ZrNb$_{2}$W (P4/mmm) was studied in PET-OMat-S (machine-learned potential) (remark: without LO-TO splitting), where its highest phonon wavenumber at q = 0 (without LO–TO splitting) equals 206 cm-1.
Within r²SCAN, nickel germanide (P2$_{1}$3) (constrained to the NiSi lattice) (remark: without LO-TO splitting) is found to have a highest phonon wavenumber at q = 0 (without LO–TO splitting) of 320 cm-1.
Ti$_{2}$Rh (I4/mmm) was studied in AM05 (remark: without LO-TO splitting), where its highest phonon wavenumber at q = 0 (without LO–TO splitting) equals 349 cm-1.
Na$_{2}$AgAsS$_{4}$ (I$\bar{4}$) was studied in r²SCAN+D3(BJ) (remark: without LO-TO splitting), where its highest phonon wavenumber at q = 0 (without LO–TO splitting) equals 405 cm-1.
Ga$_{2}$NAs (P$\bar{4}$m2) (shear strain of +4.5% between the [110] and [001] directions) was studied in PET-OMat-S (machine-learned potential) (remark: without LO-TO splitting), where its highest phonon wavenumber at q = 0 (without LO–TO splitting) equals 486 cm-1.
NaAgCdGeSe4 (I-4) (-0.5% uniaxial strain along [100]) was studied in PET-MAD-S 1.6 (machine-learned potential) (remark: without LO-TO splitting), where its highest phonon wavenumber at q = 0 (without LO–TO splitting) equals 265 cm-1.
Within SevenNet-0+D3(BJ) (machine-learned potential), Ga2PbBr6 (R3) (-1.5% biaxial strain in the (0001) plane) (remark: without LO-TO splitting) is found to have a highest phonon wavenumber at q = 0 (without LO–TO splitting) of 261 cm-1.
Sc$_{2}$InYN$_{4}$ (Cm) was studied in GGA-PBEsol (remark: without LO-TO splitting), where its highest phonon wavenumber at q = 0 (without LO–TO splitting) equals 601 cm-1.
Within HSE, B2 ruthenium monosilicide (shear strain of +1.12% between the [110] and [001] directions) (remark: without LO-TO splitting) is found to have a highest phonon wavenumber at q = 0 (without LO–TO splitting) of 243 cm-1.
Be2CdZnSe2S2 (C2) was studied in GGA-PBEsol (remark: without LO-TO splitting), where its highest phonon wavenumber at q = 0 (without LO–TO splitting) equals 531 cm-1.
Within r²SCAN, cobalt monoboride (Pnma) ((001) in-plane biaxial strain of -0.8%) (remark: without LO-TO splitting) is found to have a highest phonon wavenumber at q = 0 (without LO–TO splitting) of 755 cm-1.
half-Heusler VCoSb (at 2.5 GPa) was studied in r²SCAN (remark: doubtful; without LO-TO splitting), where its highest phonon wavenumber at q = 0 (without LO–TO splitting) equals 240 cm-1.
ordered Cs$_{0.5}$Na$_{0.5}$CdSb (P$\bar{3}$m1) was studied in SevenNet-l3i5 (machine-learned potential) (remark: without LO-TO splitting), where its highest phonon wavenumber at q = 0 (without LO–TO splitting) equals 128 cm-1.
delafossite PdCoO$_{2}$ was studied in GGA-PBEsol (remark: without LO-TO splitting), where its highest phonon wavenumber at q = 0 (without LO–TO splitting) equals 691 cm-1. Experiment gives it a highest zone-centre phonon of 730 cm⁻¹ (delafossite, single crystal).
Within HSE, MgZr$_{2}$Ga (P4/mmm) (remark: without LO-TO splitting) is found to have a highest phonon wavenumber at q = 0 (without LO–TO splitting) of 303 cm-1.
Within r²SCAN, ScYAl$_{2}$N$_{4}$ (P2/m) (remark: without LO-TO splitting) is found to have a highest phonon wavenumber at q = 0 (without LO–TO splitting) of 697 cm-1.
ordered Ga$_{0.5}$Al$_{0.5}$As (R3m) was studied in HSE12s (remark: without LO-TO splitting), where its highest phonon wavenumber at q = 0 (without LO–TO splitting) equals 384 cm-1.
Within HSE, B4PAsSb2 (Pmm2) (at 2 GPa) (remark: without LO-TO splitting) is found to have a highest phonon wavenumber at q = 0 (without LO–TO splitting) of 737 cm-1.
Within r²SCAN, magnesium pyrovanadate (C2/m) ((100) biaxial strain, ε$_{∥}$ = -1.5%, ε$_{⊥}$ = 0) (remark: without LO-TO splitting) is found to have a highest phonon wavenumber at q = 0 (without LO–TO splitting) of 953 cm-1.
Within HSE, YPdP (P6$_{3}$/mmc) ((0001) in-plane biaxial strain of +1%) (remark: without LO-TO splitting) is found to have a highest phonon wavenumber at q = 0 (without LO–TO splitting) of 290 cm-1.
Within rVV10, Hf2ZrS2Se4 (C2/m) (-3% biaxial strain in the (001) plane) (remark: without LO-TO splitting) is found to have a highest phonon wavenumber at q = 0 (without LO–TO splitting) of 304 cm-1.
Within r²SCAN+D3(BJ), PH$_{2}$F$_{3}$ (Cmcm) (at 2 GPa) (remark: doubtful: it relaxed to a cell whose proportions differ from the given one's by over 8%; without LO-TO splitting) is found to have a highest phonon wavenumber at q = 0 (without LO–TO splitting) of 2691 cm-1.
cesium lead bromide (R$\bar{3}$c) ((0001) in-plane biaxial strain of -3%) was studied in MACE-MPA-0+D3(BJ) (machine-learned potential) (remark: without LO-TO splitting), where its highest phonon wavenumber at q = 0 (without LO–TO splitting) equals 163 cm-1.
Within r²SCAN, Bi3SbO2Te4 (Cm) (remark: without LO-TO splitting) is found to have a highest phonon wavenumber at q = 0 (without LO–TO splitting) of 558 cm-1.
Within GGA-PBEsol, In4NP2Sb (P3m1) (remark: without LO-TO splitting) is found to have a highest phonon wavenumber at q = 0 (without LO–TO splitting) of 506 cm-1.
Within MACE-MPA-0 (machine-learned potential), Ti$_{2}$PtNiGe$_{2}$ (R3m) (remark: without LO-TO splitting) is found to have a highest phonon wavenumber at q = 0 (without LO–TO splitting) of 252 cm-1.
Mg$_{6}$GaSn (P4/mmm) was studied in HSE (remark: without LO-TO splitting), where its highest phonon wavenumber at q = 0 (without LO–TO splitting) equals 256 cm-1.
lithium hydrogen selenide (P$\bar{1}$) (constrained to the InHSe lattice) was studied in r²SCAN+D3(BJ) (remark: without LO-TO splitting), where its highest phonon wavenumber at q = 0 (without LO–TO splitting) equals 4401 cm-1.
Within GGA-PBEsol, ordered BaS$_{0.2}$Se$_{0.8}$ (Immm) (remark: without LO-TO splitting) is found to have a highest phonon wavenumber at q = 0 (without LO–TO splitting) of 192 cm-1.
Within DFT-LDA, PbBrI (R-3m) (at 2 GPa) (remark: without LO-TO splitting) is found to have a highest phonon wavenumber at q = 0 (without LO–TO splitting) of 150 cm-1.
GaAl$_{4}$BP$_{6}$ (Cm) was studied in GGA-PBEsol (remark: without LO-TO splitting), where its highest phonon wavenumber at q = 0 (without LO–TO splitting) equals 662 cm-1.
Cd$_{6}$BeS$_{7}$ (R3m) was studied in r²SCAN (remark: without LO-TO splitting), where its highest phonon wavenumber at q = 0 (without LO–TO splitting) equals 615 cm-1.